Computed values

formula  symmetry  case  method  remark  result  measured
Ag2In3  P-3m1  -  PBEsol  -  near-Fermi-level density of states (DOS, window half-width ≈ 0.2 eV) 0.408 states/eV per atom  -
Cu2TlS2  I4/mmm  -  PET-OMat-S (machine-learned potential)  -  formation energy -0.27 eV atom⁻¹  -
wurtzite AlN  -  -0.8% biaxial strain in the (10-10) plane  WC  -  reciprocal of the direction-averaged inverse hole effective mass 0.645 m_0  -
Ti₂Si₃C₅  P3m1, No. 156  at 2 GPa  PBEsol  -  calculated energy gap 1.17 eV  -
In₄BP₃As₂  R3m, No. 160  -  GFN1-xTB (tight binding)  -  V/N 24.3 Å³ per atom  -
LiPbSi  P63/mmc  -  r2SCAN  doubtful  near-Fermi-level density of states (DOS, window half-width ≈ 0.2 eV) 0.356 states/eV per atom  -
ordered In₀.₅Al₀.₅Sb  P4̄m2, No. 115  -  PBEsol  -  ρ 5.026 g/cc; nearest-neighbor distance averaged over all atoms 2.716 Å  -
yttrium indium gallium oxide YInGa₂O₆  R3, No. 146  -  GW (G0W0@PBE)  -  calculated energy gap 4.05 eV  -
nickel silicide NiSi₂  Fm3̄m, No. 225  at 9 GPa  RPBE  -  near-Fermi-level density of states (DOS, window half-width ≈ 0.2 eV) 0.282 states/eV per atom; mean magnitude of the group velocity on the Fermi surface 6.379 10⁵ m/s  -
Sn₂S₂SeTe  P3m1, No. 156  P3m1 order with 20% unlike pairs  LDA  doubtful: it includes the strain energy of another functional's geometry  total energy with respect to the P3m1 configuration with 40% unlike-atom pairs -1.706 meV atom⁻¹  -
hafnium niobium nitride HfNbN₂  P4/mmm, No. 123  -  PET-MAD-S 1.6 (machine-learned potential)  -  V/N 11.2 Å³ per atom  -
GaB₅N₄P₂  P3m1, No. 156  -  PBE+D3(BJ)  -  V/N 11.6 Å³ per atom  -
SnSi₅C₆  C2, No. 5  +2.4% biaxial strain in the (100) plane, other dimensions held  SevenNet-0 (machine-learned potential)  -  energy relative to the unstrained structure 19.47 meV atom⁻¹; mean biaxial stress (tension positive) 10.95 GPa  -
barium strontium tantalum oxide Ba₃SrTa₂O₉  P6₃/mmc, No. 194  -1.6% biaxial strain in the (10-10) plane  r2SCAN  -  length of lattice vector c 15.64 Å; ρ 6.802 g/cc; nearest-neighbor distance averaged over all atoms 2.156 Å; d_min(Ba–first shell) 2.767 Å; longest center-to-vertex distance in the Ba coordination polyhedron 3.086 Å  unstrained Ba3SrTa2O9 (P63/mmc): a = 6.079, c = 15.32 Å (diffraction)
LaYN2  P4/mmm  -  r2SCAN  doubtful  near-Fermi-level density of states (DOS, window half-width ≈ 0.2 eV) 0.029 states/eV per atom  -
Sb₂S₃  -  two-dimensional crystal  LDA  -  IP 5.95 eV  -
In2Ga2P3As  Pmm2  -  LDA  -  calculated energy gap 0.71 eV  -
1T-TiSe₂  -  -  PBE+D3(BJ)  -  ρ 5.558 g/cc; nearest-neighbor distance averaged over all atoms 2.541 Å; unit-cell parameter a 3.482 Å; length of lattice vector c 5.856 Å; Ti-site bond length averaged over the 6 nearest neighbours 2.541 Å  density 5.26 g/cm³ (hexagonal), a = 3.54, c = 5.99 Å (CdI2 type (C6))
zirconium iron silicide ZrFe₆Si₆  Cmmm, No. 65  -  PBE  doubtful  near-Fermi-level density of states (DOS, window half-width ≈ 0.4 eV) 0.801 states/eV per atom; largest local magnetic moment (spin contribution) 1.394 μB  -
HfNbCr2Mo4  P4/mmm  -  PBEsol  -  wavenumber of the lowest-lying optical phonon at the Brillouin zone centre (negative if imaginary) 118.5 cm-1  -
molybdenum rhenium sulfide MoReS₄  -  two-dimensional crystal, +1.6% biaxial strain in its plane  r2SCAN  -  electron work function 4.45 eV  -
intermetallic MgLi₂  Fd3̄m, No. 227  -1% biaxial strain in the (001) plane  SevenNet-0 (machine-learned potential)  without LO-TO splitting  highest optical phonon frequency at Γ 472 cm-1  -
RuCo3Si8  R-3m  -  SevenNet-0 (machine-learned potential)  -  formation energy -0.45 eV atom⁻¹  -
magnesium zinc indium oxide MgZnIn₄O₈  F4̄3m, No. 216  -  MACE-MPA-0 (machine-learned potential)  -  V/N 13.2 Å³ per atom  -